| Formula | Space group | Theory | Volume [Å^3/atom] | experiment |
|---|---|---|---|---|
| HfTiO4 | Pmn21 | DFT-PBEsol | 19 | - |
| cubic BaCl₂ | - | PBEsol+D3(BJ) | 31 | volume 32.95 Å³/atom (diffraction) |
| monoclinic Hf1 O14 Si2 Y4 Zr1 | Cm | MACE-MPA-0 (machine-learned potential) | 15 | - |
| monoclinic ordered Sb₂Se₁.₅Te₁.₅ | Pm | MACE-MPA-0+D3(BJ) (machine-learned potential) | 30 | - |
| tetragonal Pb4 Pt1 Rh1 | I422 | DFT (LDA) | 22 | - |
| rhombohedral Ge1 Mg1 N2 | R3̄m | DFT-PBEsol | 9 | - |
| trigonal S1 Se1 W1 | P3m1 | PET-MAD-S 1.6+D3(BJ) (machine-learned potential) | 19 | - |
| monoclinic Bi2 Sb2 Se3 Te3 | Cm | PBE+D3(BJ) | 30 | - |
| tetragonal Al4 Eu1 | I4/mmm | MACE-MPA-0 (machine-learned potential) | 21 | - |
| triclinic K4 O4 Pb1 | P1̄ | r²SCAN+rVV10 | 21 | volume 20.79 Å³/atom (diffraction) |
| Heusler ScCu₂In | Fm3̄m | MACE-MPA-0 (machine-learned potential) | 17 | volume 16.09 Å³/atom (diffraction) |
| trigonal As2 Sr1 Zn2 | P3̄m1 | PET-OMAD-S (machine-learned potential) | 22 | - |
| K2PtC2 | P-3m1 | MACE-MPA-0 (machine-learned potential) | 24 | - |
| HfC | P63/mmc | DFT-PBEsol | 14 | - |
| chalcopyrite CdGeAs2 | I-42d | PET-OMAD-S (machine-learned potential) | 25 | - |
| hexagonal Co6 Ge4 Si2 Ti1 | P6̄m2 | DFT-PBE | 13 | - |
| Janus SnSSe | - | MACE-MPA-0+D3(BJ) (machine-learned potential) | 24 | - |
| Ba-I | - | DFT (LDA) | 54 | volume 62.50 Å³/atom (5 K, diffraction) |
| rhombohedral Bi1 Li1 O3 | R3̄ | DFT-PBEsol | 12 | - |
| Ti3Sn | Cmcm | PET-MAD-S 1.6 (machine-learned potential) | 18 | - |
| δ-Al₃Ni₂ | - | PW91 | 14 | - |
| tetragonal Ba6 Ge1 O10 Si1 | I4̄2m | DFT-PBE | 18 | - |
| monoclinic ordered Rb₀.₅Li₀.₅F | C2/c | PET-OMat-S (machine-learned potential) | 16 | volume 15.92 Å³/atom (diffraction) |
| tetragonal Ga2 Pd1 Pt5 | I4/mmm | MACE-MPA-0 (machine-learned potential) | 15 | - |